{"formula": "trigonal ordered Sc₀.₅Al₀.₅N", "sg": "P3̄m1", "case": "shear strain of +5.4% between the [11̄00] and [0001] directions", "xc": "DFT-PBEsol", "remark": "doubtful: the gap is so narrow that the bands may be crossed or inverted", "theoretical smallest direct gap [eV]": 1.172}
{"formula": "monoclinic Co₃Pt₂Ni₃", "sg": "Pm", "case": "+4.5% uniaxial strain parallel to [010]", "xc": "DFT-PBEsol", "volume [Å³/atom]": 12}
{"formula": "trigonal HgZn₅S₃Se₃", "sg": "P3m1", "xc": "DFT-PBE", "volume [Å³/atom]": 23}
{"formula": "Sr2ScNbO6", "sg": "P4/mmm", "xc": "rSCAN", "theoretical smallest direct gap [eV]": 1.291}
{"formula": "monoclinic B₂NAs", "sg": "C2/m", "case": "-3% (001) biaxial strain", "xc": "DFT (r2SCAN)", "density of states within about 0.2 eV of the Fermi level [states/eV per atom]": 0.105}
{"formula": "monoclinic SnGe₃S₂Se₂", "sg": "Pm", "case": "-1.6% (001) biaxial strain", "xc": "rev-vdW-DF2", "energy relative to the unstrained cell [meV/atom]": 3.641, "mean in-plane stress, positive in tension [GPa]": -1.512}
{"formula": "tetragonal NiCu₂Be", "sg": "P4/mmm", "xc": "DFT-PBE", "density [g/cm³]": 7.606, "mean distance to the nearest neighbour [Å]": 2.431, "lattice constant a [Å]": 3.438, "lattice constant c [Å]": 3.598, "mean distance from the Be site to its 12 nearest neighbours [Å]": 2.469}
{"formula": "trigonal ScCuS₂", "sg": "P3m1", "experiment": "band gap 1.8 eV (optical absorption)", "xc": "GW (G0W0 from PBE)", "theoretical band gap [eV]": 1.8}
{"formula": "rhombohedral Ga₂AlN₃", "sg": "R3", "case": "+2.4% (0001) biaxial strain", "xc": "DFT-PBE", "strain normal to the (0001) plane [%]": -1.121}
{"formula": "rhombohedral PbFe₂SnO₆", "sg": "R3", "xc": "PET-OMat-S (machine-learned potential)", "volume [Å³/atom]": 13}
{"formula": "trigonal WSnSe₄", "sg": "P3m1", "xc": "DFT (r2SCAN)", "density of states within about 0.2 eV of the Fermi level [states/eV per atom]": 0.245}
{"formula": "tin(IV) selenide", "case": "atomically thin sheet, +2.4% in-plane uniaxial strain perpendicular to the shortest lattice vector", "xc": "DFT-PBE", "energy relative to the unstrained cell [meV/atom]": 4.109, "uniaxial stress, positive in tension [N/m]": 1.255}